## antimony selenobromide (space group Pnma)
HSEsol results
theoretical band gap: 1.9 eV
measured: band gap 1.84 eV (SbSI type)

## RuSb (space group Pnma)
r2SCAN meta-GGA results
theoretical band gap: 0.0 eV
measured: band gap 0 eV (a metal, no gap)

## ordered SnSe0.5S0.5 (space group Pmc21)
GW (G₀W₀@r2SCAN) results
theoretical band gap: 1.1 eV

## KNaCaPb (space group F-43m)
r2SCAN meta-GGA results
theoretical band gap: 0.7 eV

## Ag2MgSe2 (space group P-42m)
HSE06 hybrid DFT results
theoretical band gap: 1.2 eV

## LiTl2CoCl6 (space group Fm-3m)
HSE06 hybrid DFT results
theoretical band gap: 2.4 eV

## Ba2LaTaO6 (space group R-3)
HSE06 hybrid DFT results
theoretical band gap: 5.2 eV

## Cr2S (space group Fm-3m)
r2SCAN meta-GGA results
theoretical band gap: 0.0 eV

## LiGaSnF6 (space group Cm)
r2SCAN meta-GGA results
theoretical band gap: 4.9 eV

## K2LiGaAs2 (space group Ibam)
HSE06 hybrid DFT results
theoretical band gap: 1.9 eV

## Bi6O7Se2 (space group C2)
r2SCAN+D4 results
theoretical band gap: 1.2 eV

## Ag2CdGeSeS3 (space group Pmn21)
HSE06 hybrid DFT results
theoretical band gap: 1.5 eV

## calcium ferrate(VI) (space group I41/amd)
r2SCAN+U results
theoretical band gap: 1.7 eV

## β-magnesium molybdate
r2SCAN meta-GGA results
theoretical band gap: 4.1 eV
measured: optical gap 4.97 eV (the energy at which the edge's Urbach tails converge, from 100 to 500 K, by optical absorption, on a single crystal)

## TiMnFe4Si2 (space group P4/mmm)
r2SCAN meta-GGA results
theoretical band gap: 0.0 eV

## Sr2CuAuAs2 (space group Pmmn)
HSE06 hybrid DFT results
theoretical band gap: 0.3 eV